Simulation summary

Ba(N3)2 in P2_1/m / GGA-PBE / optical dielectric constant 2.99
Li2PbGeS4 in I-42m / rev-vdW-DF2 / E_form -0.9 eV per atom
ErSi (erbium silicide) in Cmcm / PBE0 / volume 21 Å³ per atom [measured: volume 20.49 Å³/atom (diffraction)]
L21 Ru2MnGe / optB86b-vdW / E_form -0.2 eV per atom
RhSi (rhodium silicide) in P2_1/c / rVV10 / E_form -0.7 eV per atom [measured: RhSi (P213): formation enthalpy -122.17 kJ/mol]
BaV2O5(SeO3) in Pnma / optB86b-vdW / E_form -2.3 eV per atom
LaAu2Ge2 (lanthanum gold germanide) in I4/mmm / MS2 / longitudinal sound velocity 3.79 km s⁻¹ / transverse speed of sound 1.95 km s⁻¹ / Debye temperature 236 K
Na2Ti3O7 (sodium titanium oxide) in P2_1/m / r²SCAN+rVV10 (remark: without LO-TO splitting) / highest Γ-point phonon frequency 917 cm^-1